Computed values

Within r2SCAN+rVV10, CdAg$_2$GeSe$_4$ [I$\bar{4}$] is found to have a volume of 26.0 Å³/atom.
Within DFT (r2SCAN), Cu$_2$BiSr$_2$Ba$_2$RbO$_8$ [P$\bar{1}$] is found to have a volume of 17.0 Å³/atom.
Within DFT (r2SCAN), GaPt$_2$Si [P2$_1$/m] is found to have a volume of 15.5 Å³/atom.
Within DFT (r2SCAN), Ni$_3$CoGe$_4$ [Pm] is found to have a volume of 13.2 Å³/atom.
Rb4La4Ta6ReSbO28 [Cm] was studied in r2SCANh, where its volume equals 15.2 Å³/atom.
Within r2SCAN+rVV10, Sr$_2$Cs$_3$F$_7$ [I4/mmm] is found to have a volume of 22.4 Å³/atom.
ruthenium oxide [I$\bar{4}$2d] was studied in DFT (r2SCAN), where its volume equals 15.2 Å³/atom. In experiments on RuO2 (P42/mnm), the volume is 10.45 Å³/atom (diffraction).
Within DFT (r2SCAN), Sc$_2$Be$_9$N$_8$ [P6$_3$/mmc] is found to have a volume of 7.8 Å³/atom.
Within r2SCAN+rVV10, K$_5$As$_4$ [P1] is found to have a volume of 34.8 Å³/atom.
RuZn$_6$Hg$_{10}$LiO$_{18}$ [P1] was studied in DFT (r2SCAN), where its volume equals 15.9 Å³/atom.
Sc23SnSe24S24 [P1] was studied in DFT (r2SCAN), where its volume equals 21.6 Å³/atom.
Zn$_2$Au$_3$PtIr$_4$Ti$_8$ [Amm2] was studied in DFT (r2SCAN), where its volume equals 15.6 Å³/atom.
Within DFT (r2SCAN), Co$_4$LuB$_4$ [P4$_2$/n] is found to have a volume of 9.8 Å³/atom.
Within DFT (r2SCAN), Al$_3$Ni$_7$La$_2$ [P2/m] is found to have a volume of 15.2 Å³/atom.
Within DFT (r2SCAN), Re$_4$NbTa$_3$ [I4/mmm] is found to have a volume of 16.2 Å³/atom.
In4SbAsP2 [I-42m] was studied in r2SCAN+rVV10, where its volume equals 28.2 Å³/atom.
Within DFT (r2SCAN), CoNi$_3$Te$_8$ [P2/m] is found to have a volume of 23.1 Å³/atom.
Within r2SCAN+rVV10, AuPtBaSb$_2$ [P2$_1$/m] is found to have a volume of 24.9 Å³/atom.
Within DFT (r2SCAN), Nb$_{11}$AgLi$_{60}$O$_{60}$ [P2/m] is found to have a volume of 9.7 Å³/atom.
Nb$_3$Ba$_4$O$_{12}$ [P6$_3$mc] was studied in DFT (r2SCAN), where its volume equals 14.9 Å³/atom.
Within DFT (r2SCAN), B20 nickel monosilicide is found to have a volume of 11.1 Å³/atom. Experimentally, NiSi (Pnma) has a volume of 12.10 Å³/atom (diffraction).
Within DFT (r2SCAN), Li$_3$OF [Pm$\bar{3}$m] is found to have a volume of 8.6 Å³/atom.
Within r2SCAN+rVV10, InKGe$_4$Se$_{10}$ [I$\bar{4}$] is found to have a volume of 35.9 Å³/atom.
Cu$_2$Pb$_5$Sr$_2$S$_8$ [Cccm] was studied in DFT (r2SCAN), where its volume equals 24.9 Å³/atom.